DFT results

Experiment gives InP (F-43m) a band gap of 1.34 eV (zinc blende, 300 K). According to HSE06@PBE, InP has a calculated lowest direct bandgap of 1.322 eV. Measurements on AlN (F-43m) find a smallest direct gap of 5.93 eV (film, spectroscopic ellipsometry). At the GGA-PBE level, zinc-blende AlN (-2% uniaxial strain along [001]) shows a calculated lowest direct bandgap of 3.973 eV. According to r²SCAN, TaLaO4 (P-4m2) has a calculated lowest direct bandgap of 3.056 eV. In experiments on unstrained NbLiO3 (R3c), the smallest direct gap is 4.3 eV (single crystal, 298 K, direct transition). At the HSE06@PBE level, ferroelectric NbLiO3 (+1.6% biaxial strain in the (10-10) plane) shows a calculated lowest direct bandgap of 5.352 eV. As measured, BN (hexagonal (h-BN), P63/mmc) has a smallest direct gap of 6.45 eV (film, doped, 300 K, photocurrent excitation spectroscopy). According to GW (G0W0 from PBEsol), BN (F-43m) has a calculated lowest direct bandgap of 11.06 eV. According to HSE06@PBE, ordered In0.25Al0.75N (Cm) (+3% uniaxial strain along [010], other dimensions held) has a calculated lowest direct bandgap of 3.434 eV. At the SCAN level, Ga2CdGeN4 (I-4) (+1.5% biaxial strain in the (001) plane) shows a calculated lowest direct bandgap of 1.161 eV. At the PBE0@PBE level, ordered Cd0.25Mg0.75O (Cm) shows a calculated lowest direct bandgap of 4.215 eV. In the lab, LiGaO2 (orthorhombic, Pna21) shows a band gap of 5.6 eV. According to HSE06@PBE, LiGaO2 (P3m1) has a calculated lowest direct bandgap of 2.350 eV. According to HSE06, RbO4Cl (F-43m) (on the lattice of CsO4Cl) has a calculated lowest direct bandgap of 6.701 eV. As measured, ZrSe2 (P-3m1) has a smallest direct gap of 1.61 eV. At the HSE06@PBE level, ZrSe2 (I-42d) shows a calculated lowest direct bandgap of 3.030 eV. According to GGA-PBE, TaScO4 (Pnc2) (+1.6% uniaxial strain along [001], other dimensions held) has a calculated lowest direct bandgap of 3.535 eV. According to r²SCAN, ZnCdGaSc3O8 (R3m) (on the lattice of ZnCdGaAl3O8) has a calculated lowest direct bandgap of 4.195 eV. At the revPBE+D3(BJ) level, Zn5CdO6 (Cm) shows a calculated lowest direct bandgap of 0.503 eV. At the HSE06@PBE level, ZnCa4O5 (I4/m) shows a calculated lowest direct bandgap of 4.622 eV. At the optB88-vdW level, InSc2YN4 (I4/mmm) (+2.25% uniaxial strain along [100]) shows a calculated lowest direct bandgap of 0.653 eV. According to HSE06@PBE, SnZrO4 (C2) (+0.5% biaxial strain in the (001) plane) has a calculated lowest direct bandgap of 4.347 eV. According to GW (G0W0 from LDA), cubic CsGeBr3 (Pm-3m) has a calculated lowest direct bandgap of 1.307 eV. As measured, unstrained InN (wurtzite, P63mc) has a band gap of 0.7 eV (298 K, approximate). According to PW91, rock-salt InN (on the lattice of ScN) has a calculated lowest direct bandgap of 1.867 eV. At the r2SCAN+D4 level, CuLu3S3Te2 (P-62m) (-1.5% biaxial strain in the (10-10) plane) shows a calculated lowest direct bandgap of 1.836 eV. According to HSEsol, a sheet of PtS2 has a calculated lowest direct bandgap of 2.807 eV. According to RPBE, PbSi4C5 (R3m) (-3.6% biaxial strain in the (0001) plane, other dimensions held) (remark: doubtful: the gap is so narrow that the bands may be crossed or inverted) has a calculated lowest direct bandgap of 0.401 eV. According to WC, vacancy-ordered double perovskite Cs2PdBr6 (Fm-3m) has a calculated lowest direct bandgap of 0.659 eV. According to r²SCAN, GeSi2 (Imm2) (at 2 GPa) has a calculated lowest direct bandgap of 1.249 eV. According to PW91, Ti2SnPb3O9 (Cmmm) has a calculated lowest direct bandgap of 2.396 eV. At the HSE03 level, Ta2Mo2O11 (R-3m) (at 4 GPa) shows a calculated lowest direct bandgap of 3.875 eV. At the revPBE level, Cu4In3ScO8 (P2/m) (on the lattice of Cu4In3GaO8) shows a calculated lowest direct bandgap of 0.859 eV. Measurements on CdS (cubic, F-43m) find a band gap of 2.5 eV (298 K). According to PBE0@PBE, CdS (P6_3mc) has a calculated lowest direct bandgap of 2.769 eV. According to HSE06, Ti2GeO6 (C222) (on the lattice of Ti2SnO6) has a calculated lowest direct bandgap of 4.686 eV. At the mBJ level, TaLi2SbO6 (R3) (+3% shear strain between [0001] and [11-20]) shows a calculated lowest direct bandgap of 4.606 eV. At the HSE06@PBE level, SnSi2O6 (C2) (-2.25% biaxial strain in the (001) plane) shows a calculated lowest direct bandgap of 5.445 eV. At the GGA-PBEsol level, Ca2BiNbO6 (Amm2) (on the lattice of Sr2BiNbO6) shows a calculated lowest direct bandgap of 3.176 eV.